Computed values

| crystal | space group | system | method | remark | result | experiment |
|---|---|---|---|---|---|---|
| LT-PtTiGe | - | - | WC | without LO-TO splitting | highest optical phonon frequency at Γ 236 cm-1 | - |
| ordered Mg0.5Zn0.5SnO3 | R3, no. 146 | - | r2SCAN meta-GGA | - | electron effective mass 0.27 m_0 | - |
| AlSc3O | Pm-3m, no. 221 | - | DFT-LDA | - | ΔHf -1.70 eV per atom | - |
| SiP | R-3m, no. 166 | - | PBEsol+D3(BJ) | without LO-TO splitting | highest optical phonon frequency at Γ 554 cm-1 | SiP (Cmc21): highest zone-centre phonon = 554 cm⁻¹ (polarised Raman) |
| Cd2MgO3 | P3m1, no. 156 | - | vdW-DF | - | ΔHf -1.73 eV per atom | - |
| LiCeGe | P63/mmc, no. 194 | - | GGA-PBEsol | - | net spin moment 0.22 μB per atom | - |
| VAlO4 | F-43m, no. 216 | (001)-plane biaxial strain: +1% | r2SCAN meta-GGA | - | V/N 21.0 Å3/atom | - |
| ZnBaO2 | P3121, no. 152 | - | SCAN+rVV10 | - | ΔHf -2.34 eV per atom | - |
| Cu2NiPt | I4/mmm, no. 139 | - | vdW-DF2 | - | computed band gap 0.00 eV | - |
| Mg4Hg2S3Se3 | P3m1, no. 156 | - | r2SCAN meta-GGA | - | V/N 25.5 Å3/atom | - |
| WCrCl4F2 | P-1, no. 2 | - | HSE06 hybrid DFT | doubtful | computed band gap 0.83 eV | - |
| Sc3ZnAl2 | P4/mmm | +3% biaxial strain in the (110) plane | DFT-LDA | - | computed band gap 0.00 eV | - |
| Cu3Si | Pmm2, no. 25 | - | DFT-LDA | - | DOS within ~0.2 eV of EF 0.258 states/eV per atom; mean magnitude of the group velocity on the Fermi surface 9.101 10⁵ m/s | - |
| Mg2ScPd3 | P4/mmm | -1.5% uniaxial strain along [110] | rev-vdW-DF2 | - | V/N 16.7 Å3/atom | - |
| zincblende BeO | - | (001)-plane biaxial strain: -3% | r2SCAN meta-GGA | - | ΔE vs. the undeformed cell 16.40 meV/atom; mean in-plane stress (negative in compression) -12.92 GPa | - |
| ordered Sn0.4Si0.1Ge0.5 | Imm2, no. 44 | (010)-plane biaxial strain: -3% | r2SCAN meta-GGA | - | largest Si–ligand distance in the first coordination shell 2.469 angstrom; ε⊥ (normal to the (010) plane) 2.216 % | - |
| InHf2N | P63/mmc, no. 194 | (11-20)-plane biaxial strain: +3% | PET-MAD-S 1.6 (machine-learned potential) | without LO-TO splitting | highest optical phonon frequency at Γ 528 cm-1 | - |
| GaKGeBrCl5 | P1, no. 1 | - | HSE06 hybrid DFT | - | computed lowest direct bandgap 4.022 eV | - |
| ordered Hf0.5Zr0.5S1.5Te0.5 | Cm, no. 8 | (100)-plane biaxial strain: +1.5% | rVV10 | - | ΔE vs. the undeformed cell 4.157 meV/atom; mean in-plane stress (negative in compression) 1.756 GPa | - |
| ordered CsCdBr0.5Cl2.5 | Cm, no. 8 | - | r2SCANh+SOC | - | computed band gap 4.30 eV | - |
| V2SrO6 | C2/m, no. 12 | (010)-plane biaxial strain: +0.8% | r2SCAN+D3(BJ) | - | V/N 13.0 Å3/atom | unstrained V2SrO6 (Pnma): volume = 12.49 Å³/atom (diffraction) |
| Ca3CdF8 | Pm-3m | - | TASK | - | computed band gap 7.77 eV | - |
| Ga2Pt3Sr | P6/mmm, no. 191 | - | PET-OMAD-S (machine-learned potential) | - | elastic stiffness c44 57.68 GPa; Hill-averaged Poisson ratio 0.294; longitudinal wave velocity of the polycrystalline aggregate 4.193 km s⁻¹; shear sound speed (polycrystalline) 2.265 km s⁻¹; elastic-constant Debye temperature TD 287.0 K | - |
| Zn2Pt4HfY | P-6m2, no. 187 | - | MS2 | doubtful: it includes the strain energy of another functional's geometry | ΔHf -0.89 eV per atom | - |